DFT results

| crystal | space group | case | method | atomic volume [A^3/atom] | measured |
|---|---|---|---|---|---|
| BiSn2In2Sb | P-4m2, tetragonal | - | PET-OMAD-S (machine-learned potential) | 32 | - |
| InHf3 | Pm-3n, cubic | at a pressure of 6 GPa | SG4 | 20 | - |
| ZnSiN2 | R3m, rhombohedral | - | r2SCAN | 10 | - |
| Mg2BaAs2O8 | R-3, rhombohedral | at a pressure of 3 GPa | r2SCAN | 12 | - |
| TaZr2C3 | Immm, orthorhombic | - | PBEsol | 12 | - |
| Zn2Ba4As3P | Cm, monoclinic | - | PBEsol | 29 | - |
| RhWTi2 | P4/mmm, tetragonal | - | rSCAN | 15 | - |
| RhNiLa2Ge6 | Amm2, orthorhombic | - | PBEsol | 19 | - |
| CuCdPbMgTe4 | P2/m, monoclinic | - | MACE-MPA-0 (machine-learned potential) | 29 | - |
| CuHg2GaSe3S | Cm | - | LDA | 24 | - |
| K2HgSnSSe3 | Cm | - | r2SCAN | 31 | - |
| CuS | Fm-3m, cubic | - | HISS | 14 | CuS (P63/mmc): volume = 17.01 Å³/atom (diffraction) |
| TiAg2Au | Fmmm | - | EAM (force field) | 17 | - |
| NiB | P6_3/mmc, hexagonal | - | HSE06 | 8 | NiB (Cmcm): volume = 8.02 Å³/atom (diffraction) |
| NbAlO4 | Cmmm, orthorhombic | - | MACE-MPA-0+D3(BJ) (machine-learned potential) | 11 | - |
| Sn2Pt5 | P4/mmm, tetragonal | - | r2SCAN | 18 | - |